Experimentally, LaPO4 (P21/c) has a volume of 12.79 Å³/atom (diffraction).
Q: What does r2SCAN give for lanthanum(III) phosphate (space group I4_1/a)?
A: The V/N is 12 Å3/atom.

Q: What does r2SCAN+rVV10 give for Sr2RhH5 (strontium rhodium hydride) (space group P4/nmm)?
A: The V/N is 14 Å3/atom.

As measured, TiO2 (P42/mnm) has a volume of 10.39 Å³/atom (300 K, diffraction).
Task: estimate the r2SCAN result for titanium(IV) oxide (space group Pbcn).
Answer: V/N 10 Å3/atom

Q: What does r2SCAN give for IrGe3BAs4 (space group P1)?
A: The V/N is 18 Å3/atom.

Task: estimate the r2SCAN result for lithium hexafluorophosphate (space group P4_2nm).
Answer: V/N 11 Å3/atom

Q: What does r2SCAN give for PdPtSi (palladium platinum silicide) (space group I-4m2)?
A: The V/N is 15 Å3/atom.

Task: estimate the r2SCAN result for Ca5Mo2As4S2 (space group C2/m).
Answer: V/N 24 Å3/atom

Q: What does HSE06 give for CoFe3O6 (cobalt iron oxide) (space group Cm)?
A: The V/N is 11 Å3/atom.